Simulation summary

| crystal | space group | system | method | result | experiment |
|---|---|---|---|---|---|
| yttrium tantalate (YTaO$_{4}$) | P2$_{1}$ | - | DFT (PBEsol) | calculated smallest valence-to-conduction band gap at the same k-point 3.347 eV | YTaO4 (C2/c): band gap = 5.0 eV (transmittance) |
| Mg$_{2}$SSe | Cm | - | DFT (PBE) | electron effective mass 0.23 m_0 | - |
| zinc blende gallium(III) nitride | F$\bar{4}$3m | - | HSE06 hybrid DFT | calculated energy gap 3.04 eV | band gap = 3.3 eV (cubic) |
| GaAgO$_{2}$ | P6$_{3}$/mmc | using the ScAgO$_{2}$ cell parameters | HSE03 | calculated energy gap 1.29 eV | unstrained GaAgO2 (R-3m): optical gap = 2.38 eV (optical onset) |
| KCu$_{3}$MnS$_{4}$ | P$\bar{4}$3m | - | SCAN | magnetic moment per atom 0.33 μB per atom | - |
| Ag$_{2}$BC$_{2}$ | I4/mmm | - | DFT (PBEsol) | formation enthalpy 1.22 eV atom⁻¹ | - |
| ZrSi$_{2}$O$_{6}$ | C222 | under biaxial strain of -1.2% in the (001) plane | HSE06@PBE | calculated smallest valence-to-conduction band gap at the same k-point 6.986 eV | - |
| tetragonal SnRuSr2O6 | P4/mmm, No. 123 | - | MACE-MPA-0 (machine-learned potential) | V/N 13.3 Å3/atom | - |
| Zn$_{2}$SeTe | R3m | - | HSE06 hybrid DFT | calculated energy gap 1.58 eV | ZnSe0.5Te0.5 (alloy, F-43m): band gap = 2.12 eV |
| germania (GeO$_{2}$) | C222$_{1}$ | under biaxial strain of +1% in the (001) plane | HSE06@PBE | calculated energy gap 5.33 eV | unstrained GeO2 (rutile, P42/mnm): band gap = 4.68 eV (10 K, optical absorption) |
| iridium dioxide (IrO$_{2}$) | P4$_{2}$/mnm | under biaxial strain of -4.5% in the (001) plane | DFT (PBE) | DOS near E$_{F}$ (about ±0.2 eV) 0.460 states/eV per atom; strain energy 69.77 meV/atom; mean in-plane stress (negative in compression) -24.32 GPa | - |
| RuWO$_{5}$ | I4mm | - | PW91 | DOS near E$_{F}$ (about ±0.2 eV) 0.587 states/eV per atom | - |
| InZnSiN$_{3}$ | Cc | under biaxial strain of -1.2% in the (001) plane | r2SCAN meta-GGA | electron effective mass 0.25 m_0 | - |
| LiLaBi$_{2}$O$_{7}$ | I$\bar{4}$m2 | +5.4% [100]/[001] shear strain | DFT (PBE) | strain energy 2.969 meV/atom; stress in shear 1.089 GPa | - |
| VPtS$_{4}$ | C2/m | - | DFT (PBE) | magnetic moment per atom 0.19 μB per atom | - |
| ZrHfCN | R3m | - | DFT (PBEsol) | DOS near E$_{F}$ (about ±0.2 eV) 0.239 states/eV per atom; mean Fermi speed 8.575 10⁵ m/s | - |
| HfFeAs | Pnma | - | DFT (PBE) | cell parameter a 6.401 Å; lattice parameter b 3.893 Å; lattice constant c 7.204 Å | - |
| trigonal tellurium | - | uniaxial strain ∥ [1$\bar{1}$00]: +1.6% | revPBE | calculated smallest valence-to-conduction band gap at the same k-point 0.312 eV | unstrained Te (P3221): band gap = 0.33 eV |
| Au$_{8}$TeS$_{3}$Se$_{4}$ | P3m1 | - | DFT-LDA | formation enthalpy 0.27 eV atom⁻¹ | - |
| MnWCoNi | Fmmm | (001) in-plane biaxial strain of +1.5%, no out-of-plane cell relaxation | r2SCAN meta-GGA | density of states at the Fermi energy 1.069 states/eV per atom; strain energy 11.07 meV/atom; mean in-plane stress (negative in compression) 9.820 GPa | - |
| bcc tungsten | - | under biaxial strain of -1% in the (001) plane | PET-OMat-S (machine-learned potential) | strain energy 5.498 meV/atom; mean in-plane stress (negative in compression) -5.496 GPa | - |
| IrAl$_{2}$ | P4/mmm | - | DFT (PBEsol) | elastic constant C$_{13}$ 84.63 GPa; elastic constant C$_{33}$ 406.5 GPa; elastic constant C$_{44}$ 63.76 GPa | - |
| InAl$_{2}$N$_{3}$ | Cc | under biaxial strain of -0.75% in the (010) plane | DFT (PBEsol) | V/N 11.8 Å3/atom | - |
| TaVTe$_{2}$ | R$\bar{3}$m | - | DFT (PBE) | DOS near E$_{F}$ (about ±0.2 eV) 1.225 states/eV per atom; mean Fermi speed 3.114 10⁵ m/s | - |